DFT results

Within r2SCAN meta-GGA, the (110) surface plane of NiZnSn (F$\bar{4}$3m) (no spin) is found to have a work function of 4.51 eV.

Within r2SCAN meta-GGA, the (11$\bar{2}$0) surface plane of 6H-perovskite Ba$_{3}$MgIr$_{2}$O$_{9}$ is found to have a work function of 4.54 eV.

The (102) surface plane of NaLiBi (Pmmn) was studied in r2SCAN+rVV10, where its work function equals 3.77 eV.

Within r2SCAN meta-GGA, the (012) surface plane of W$_{2}$Si (Fddd) is found to have a work function of 4.52 eV.

The (100) surface plane of NiOsSb$_{6}$ (C2/m) (no spin) was studied in r2SCAN+rVV10, where its work function equals 4.53 eV.

Within RPBE, the (211) surface plane of BiIn$_{3}$Te$_{2}$ (I4/mmm) is found to have a work function of 4.29 eV.

The (10-11) surface of Y3MnCo8 (R-3m) was studied in r2SCAN meta-GGA, where its work function equals 2.88 eV.

Within r2SCAN meta-GGA, the (310) surface plane of Fe$_{5}$Co$_{4}$Ge (C2/m) is found to have a work function of 4.42 eV.

The (211) surface plane of V$_{6}$PdGa (Pm$\bar{3}$) was studied in r2SCAN meta-GGA, where its work function equals 4.00 eV.

Experimentally, FeNi4 (Fm-3m) has a work function of 5 eV. The (001) surface plane of FeNi$_{4}$ (I4/m) was studied in r2SCAN meta-GGA, where its work function equals 4.77 eV.

Experimentally, Co (P63/mmc) has a work function of 5 eV (UPS). Within r2SCAN meta-GGA, the (10-10) surface of hcp Co (P63/mmc) is found to have a work function of 4.74 eV.

Within r2SCAN+rVV10, the (110) surface of TiTc2Sb (Fm-3m) is found to have a work function of 4.37 eV.

When Tm (P63/mmc) is measured, the work function is 3.1 eV (polycrystal). Within r2SCAN meta-GGA, the (10$\bar{1}$2) surface plane of hcp Tm is found to have a work function of 2.89 eV.

Within r2SCAN meta-GGA, the (310) surface of La9In4 (I4/m) is found to have a work function of 2.73 eV.

Experiment gives TiB2 (P6/mmm) a work function of 3.95 eV (Richardson constant 35 A/cm2/K2, thermionic emission). Within DFT (PBEsol), the (10$\bar{1}$1) surface plane of AlB2-type TiB$_{2}$ (P6/mmm) is found to have a work function of 4.58 eV.

The (21-30) surface of LaAu3 (P63/mmc) was studied in r2SCAN meta-GGA, where its work function equals 4.29 eV.

Within r2SCAN meta-GGA, the (111) surface of Ta4Nb4Ru (C2/m) is found to have a work function of 3.76 eV.

The (103) surface of SrRu2Ga2C (P4/mmm) was studied in r2SCAN meta-GGA, where its work function equals 3.39 eV.

The (114) surface plane of La$_{3}$Co$_{4}$Si$_{4}$ (Immm) was studied in r2SCAN meta-GGA, where its work function equals 3.46 eV.

Within r2SCAN meta-GGA, the (10$\bar{1}$0) surface plane of FeWN$_{2}$ (P6$_{3}$/mmc) is found to have a work function of 4.94 eV.

The (11-28) surface of YPtAs (P63/mmc) was studied in r2SCAN+rVV10, where its work function equals 3.99 eV.

The (110) surface plane of cubic perovskite BaMoO$_{3}$ was studied in r2SCAN+rVV10, where its work function equals 3.78 eV.

Within r2SCAN meta-GGA, the (110) surface plane of Sr$_{2}$F$_{5}$ (Ibam) is found to have a work function of 7.03 eV.

The (107) surface plane of Fe$_{4}$Ni$_{3}$ (I4/mmm) was studied in r2SCAN meta-GGA, where its work function equals 4.86 eV.

Within r2SCAN meta-GGA, the (001) surface of Li2CuCo2O6 (C2/m) is found to have a work function of 3.44 eV.

The (331) surface plane of Ti$_{2}$NbPd (Fm$\bar{3}$m) was studied in r2SCAN meta-GGA, where its work function equals 4.08 eV.

Within r2SCAN meta-GGA, the (11-22) surface of Fe3Al2Ge (P63/mmc) is found to have a work function of 4.29 eV.

Within r2SCAN meta-GGA, the (001) surface of CaRu2Al2B (P4/mmm) is found to have a work function of 2.67 eV.

The (001) surface plane of W$_{2}$Al (I4/mcm) was studied in r2SCAN meta-GGA, where its work function equals 4.38 eV.

The (001) surface plane of BiThTe (P4/nmm) was studied in r2SCAN meta-GGA, where its work function equals 3.73 eV.

The (010) surface plane of Dy$_{3}$Co$_{3}$Cu (Cmcm) was studied in r2SCAN meta-GGA, where its work function equals 3.27 eV.

Within r2SCAN meta-GGA, the (041) surface plane of Sc$_{5}$Rh$_{2}$In$_{4}$ (Pbam) is found to have a work function of 3.77 eV.